{"compound": "MgZrN2", "space_group": "I41/amd", "system": "-1% biaxial strain in the (001) plane", "method": "MS-PBEl", "volume [Å³ per atom]": 11.4}
{"compound": "HfPt5Al", "space_group": "P4/mmm", "method": "LDA", "volume [Å³ per atom]": 15.6}
{"compound": "TaRe3", "space_group": "P2/m", "method": "GGA-PBEsol", "volume [Å³ per atom]": 15.3}
{"compound": "cubic perovskite F3MgTl", "system": "P = 4 GPa", "method": "r²SCAN", "volume [Å³ per atom]": 13.0}
{"compound": "Zn2Pb3S3Se2", "space_group": "R-3m", "method": "r²SCAN+SOC", "volume [Å³ per atom]": 23.1}
{"compound": "tetragonal Co4Fe3Ge", "space_group": "P4/mmm, tetragonal", "system": "P = 8 GPa", "method": "HSE06", "volume [Å³ per atom]": 11.3}
{"compound": "rhombohedral potassium metaniobate", "system": "biaxially strained by -1% in the (0001) plane", "method": "GGA-PBEsol", "volume [Å³ per atom]": 12.7, "measured": "unstrained KNbO3 (P4mm): volume 12.98 Å³/atom (diffraction)"}
{"compound": "beta-WB", "space_group": "Cmcm", "method": "HISS", "volume [Å³ per atom]": 10.2, "measured": "WB (I41/amd): volume 10.27 Å³/atom (diffraction)"}
{"compound": "kesterite copper zinc tin selenide", "space_group": "I-4, tetragonal", "system": "biaxially strained by +0.5% in the (100) plane", "method": "r²SCAN", "volume [Å³ per atom]": 23.2, "measured": "unstrained Cu2ZnSnSe4 (I-42m): volume 22.93 Å³/atom (diffraction)"}
{"compound": "orthorhombic Ba4Hf3O12Ti", "space_group": "Amm2, orthorhombic", "method": "GGA-PBEsol", "volume [Å³ per atom]": 14.0}
{"compound": "trigonal O6Si2Ti", "space_group": "P-31m, trigonal", "method": "GGA-PBEsol", "volume [Å³ per atom]": 8.6}
{"compound": "rhombohedral magnesium zirconium trioxide", "space_group": "R-3c, rhombohedral", "method": "r²SCAN", "volume [Å³ per atom]": 12.1}